According to hybrid DFT (HSE06), InGaP2 (space group Pmc21) has a formation energy of -0.40 eV atom⁻¹.

At the hybrid DFT (HSE06) level, Nb₃IrLa₁₂O₂₈ (space group Pm) shows a formation energy of -3.23 eV atom⁻¹.

At the DFT (r2SCAN) level, Ti3TaC4 (space group I4/mmm) shows a formation energy of -0.97 eV atom⁻¹.

At the r2SCANh level, Al2Cr3O12 (space group R-3) shows a formation energy of -2.09 eV atom⁻¹.

At the hybrid DFT (HSE06) level, Fe₂Ni₆O₉ (space group R-3) shows a formation energy of -1.53 eV atom⁻¹.

At the DFT (r2SCAN) level, Zn₇CuLi₂₄P₄ (space group P3m1) shows a formation energy of -0.38 eV atom⁻¹.

In the lab, MoO3 (Pnma) shows a formation enthalpy of -180 kcal/mol. At the r2SCAN+U level, MoO₃ (space group P6₃cm) shows a formation energy of -1.89 eV atom⁻¹.

At the r2SCAN+rVV10 level, Cd₂Tl₆Br₃Cl₇ (space group Cm) shows a formation energy of -1.17 eV atom⁻¹.

At the hybrid DFT (HSE06) level, MoV₄CrO₉ (space group P-3) shows a formation energy of -2.51 eV atom⁻¹.

At the DFT (r2SCAN) level, Hf₃Sc₆C₈ (space group P-31m) shows a formation energy of -0.69 eV atom⁻¹.

According to r2SCAN+U, FeSrO₃ (space group R3m) has a formation energy of -2.20 eV atom⁻¹.

At the DFT (r2SCAN) level, Zr₆CaC₂ (space group P-3m1) shows a formation energy of -0.40 eV atom⁻¹.

At the DFT (r2SCAN) level, HfZrN2 (space group R-3m) shows a formation energy of -1.92 eV atom⁻¹.

According to DFT (r2SCAN), Mo₃V₂O₁₄ (space group P2₁/m) has a formation energy of -2.20 eV atom⁻¹.

According to r2SCAN+rVV10, PrRb₂Te₂Br (space group P-3m1) has a formation energy of -1.77 eV atom⁻¹.

According to r2SCAN+D4, Nb2Mo3Te10 (space group C2/m) has a formation energy of -0.38 eV atom⁻¹.

At the r2SCAN+rVV10 level, AlGaZnGeP₄ (space group I-4) shows a formation energy of -0.44 eV atom⁻¹.

At the DFT (r2SCAN) level, Ru₃Ti₂Sc (space group Cmmm) shows a formation energy of -0.76 eV atom⁻¹.

According to r2SCAN+rVV10, Rh₂HgSe₄ (space group Fd-3m) has a formation energy of -0.46 eV atom⁻¹.

Measurements on AlO2H (Cmc21) find a formation enthalpy of -996.1 kJ/mol (calorimetry). According to r2SCAN+rVV10, AlO₂H (space group Cmc2₁) has a formation energy of -2.54 eV atom⁻¹.

According to DFT (r2SCAN), ZrCu₂CaO₄ (space group P2/c) has a formation energy of -2.40 eV atom⁻¹.

According to hybrid DFT (HSE06), SnGaCuS₄ (space group I-4) has a formation energy of -0.58 eV atom⁻¹.

At the DFT (r2SCAN) level, MgHf4N5 (space group I4/m) shows a formation energy of -1.83 eV atom⁻¹.

At the DFT (r2SCAN) level, Nb₃Zr₂N₆ (space group P6₃/mcm) shows a formation energy of -1.57 eV atom⁻¹.

At the DFT (r2SCAN) level, Ba2IrO5 (space group Pnma) shows a formation energy of -2.07 eV atom⁻¹.

At the r2SCAN+rVV10 level, Sn₂Ir₄BaSb₁₀ (space group C2/m) shows a formation energy of -0.53 eV atom⁻¹.

According to r2SCANh, Ta₁₂Lu₄O₃₅S (space group Cm) has a formation energy of -3.21 eV atom⁻¹.

At the DFT (r2SCAN) level, Co₂Re₂YCa₂Si₄ (space group I-4m2) shows a formation energy of -0.47 eV atom⁻¹.

At the DFT (r2SCAN) level, Ta₅Sb₄ (space group I4/m) shows a formation energy of -0.21 eV atom⁻¹.

According to r2SCAN+rVV10, Ta₅SnCuAg₅Cs₁₂Te₂₀Se₄ (space group F222) has a formation energy of -0.80 eV atom⁻¹.

At the DFT (r2SCAN) level, ScIn₃P₄O₁₆ (space group P-4m2) shows a formation energy of -2.45 eV atom⁻¹.

According to DFT (r2SCAN), IrBaTe₃ (space group Pnma) has a formation energy of -0.91 eV atom⁻¹.